Benchmark for C6H6BrFeNO3S2 (P21/c)

### Volume
| source | value | notes |
|---|---|---|
| experiment | 14.25 Å³/atom | 150 K, diffraction |
| r²SCAN+rVV10 | 13.27 Å³/atom | calculated |